At the DFT-r2SCAN level, monoclinic Bi3SbSe2Te4 (No. 6) (-2% biaxial strain in the (010) plane) shows a calculated smallest direct gap of 0.243 eV. According to DFT-PBEsol, Li2SrCrO4 (I-42m) has a conduction-band effective mass of 1.75 m0. At the evGW0@r2SCAN level, monoclinic MoMg2O4 (No. 15) shows a calculated band gap Eg of 2.22 eV. According to SevenNet-l3i5 (machine-learned potential), cubic BiSnAg4 (No. 216) has a lowest zone-center optical phonon frequency (negative if imaginary) of -25.97 1/cm. At the SevenNet-0 (machine-learned potential) level, TaWO5 (C2/c) shows a cell volume per atom of 16.6 Å3/atom. At the DFT-PBEsol level, Ag2AlGaSSe3 (P1) shows a calculated band gap Eg of 0.87 eV. According to DFT-r2SCAN, tetragonal AlRu2Nb (No. 123) (-1.5% biaxial strain in the (100) plane) has a cell volume per atom of 14.3 Å3/atom. In experiments on unstrained AlRu2Nb (Fm-3m), the volume is 14.43 Å³/atom (diffraction). At the HSE06@PBE level, triclinic GaRbBr6 (No. 1) shows a calculated band gap Eg of 3.39 eV. At the DFT (LDA) level, monoclinic IrZrSr2O6 (No. 12) (at 2 GPa) shows a calculated band gap Eg of 0.00 eV. According to rigid-ion Morse (force field), cubic BZO (No. 221) (-2% biaxial strain in the (110) plane) has a cell volume per atom of 14.4 Å3/atom. As measured, unstrained BaZrO3 (Pm-3m) has a volume of 14.73 Å³/atom (diffraction). According to rev-vdW-DF2, orthorhombic TaTiVB3 (No. 44) has an E_form of -0.54 eV atom⁻¹. According to rVV10, tetragonal carbon ditelluride (No. 136) (remark: without LO-TO splitting) has a maximum zone-center phonon frequency (no LO-TO splitting) of 1053 1/cm. At the DFT-HSE06 level, monoclinic InScY6N8 (No. 10) shows a calculated band gap Eg of 1.47 eV. According to rev-vdW-DF2, β-FeB (Pnma) (remark: doubtful: it includes the strain energy of another functional's geometry) has an E_form of -0.40 eV atom⁻¹. Experiment gives it a formation enthalpy of -71.13 kJ/mol, or -0.3686 eV/atom (298 K). At the DFT-r2SCAN level, orthorhombic ZnCu (No. 59) shows a cell volume per atom of 12.5 Å3/atom. In experiments on ZnCu (Pm-3m), the volume is 12.77 Å³/atom (diffraction). At the DFT-PBEsol level, TiGeO4 (Cmmm) shows a Voigt–Reuss–Hill shear modulus of 121.7 GPa, an aggregate Young's modulus Y (VRH) of 309.6 GPa, a S-wave velocity of the polycrystalline material of 4.864 km/s and a Debye temperature ΘD from the average sound velocity of 750.0 K. According to r2SCAN+rVV10, C12H8N2Te4 (P-1) has a density of states within about 0.4 eV of the Fermi energy of 0.085 states/eV per atom. At the DFT-PBEsol level, orthorhombic HgCdSSe (No. 46) (+1% biaxial strain in the (001) plane) shows a cell volume per atom of 26.9 Å3/atom. According to BEEF-vdW, monoclinic Ni8Co4Fe (No. 12) has a density of states within about 0.4 eV of the Fermi energy of 1.101 states/eV per atom, a spin polarisation of the electronic states near the Fermi level of -67.82 % and a largest on-site spin moment of 2.654 μ_B. At the DFT-PBEsol level, monoclinic V6Ti2SiGe3 (No. 5) shows a density of states within about 0.4 eV of the Fermi energy of 0.918 states/eV per atom. At the DFT-r2SCAN level, Ca2GaTe4 (P21/m) shows an E_form of -1.10 eV atom⁻¹. At the SevenNet-l3i5 (machine-learned potential) level, trigonal AcLi3Sb2 (No. 164) shows a lowest zone-center optical phonon frequency (negative if imaginary) of 54.65 1/cm. According to DFT-PBEsol, monoclinic BiLuSr2O6 (No. 12) (+1.6% biaxial strain in the (010) plane, other dimensions held) (remark: doubtful) has a mh* (harmonic average over directions) of 1.322 m0. According to MACE-MPA-0 (machine-learned potential), Sc5Co4Pd (P4/mmm) (-2% biaxial strain in the (001) plane) has a strain energy Es of 8.080 meV per atom and a mean in-plane normal stress in the tension-positive convention of -4.076 GPa. At the DFT (LDA) level, monoclinic NbLuSr2O6 (No. 12) (remark: doubtful: it includes the strain energy of another functional's geometry) shows an E_form of -3.47 eV atom⁻¹. According to DFT-HSE06, monoclinic C5Cl3MnO5Sn (No. 14) has a calculated band gap Eg of 4.69 eV. At the DFT-r2SCAN level, monoclinic Bi2GaIn (No. 12) (+1.6% biaxial strain in the (001) plane) shows a cell volume per atom of 29.0 Å3/atom. At the HSE06+D3(BJ) level, monoclinic CH3F (No. 14) (at 2 GPa) (remark: doubtful: the cells may differ in a second way, such as a distortion that only some of them made, so their differences needn't come from the stated change) shows a calculated smallest direct gap of 9.139 eV and a mh* (harmonic average over directions) of 2.091 m0. According to MS1, tetragonal Ga3NbV4 (No. 139) (remark: doubtful: it includes the strain energy of another functional's geometry) has an E_form of -0.15 eV atom⁻¹. According to rev-vdW-DF2, tetragonal Mn4LaCaGe4 (No. 123) has a net magnetic moment μ of 0.76 μB/atom. At the DFT-PBEsol level, Fe8Pd3Pt2Ni3 (Amm2) shows a density of states within about 0.4 eV of the Fermi energy of 0.762 states/eV per atom, a spin polarisation of the electronic states near the Fermi level of -44.44 % and a largest on-site spin moment of 2.824 μ_B. According to DFT-r2SCAN, MgSnCSe (Amm2) has a cell volume per atom of 21.0 Å3/atom.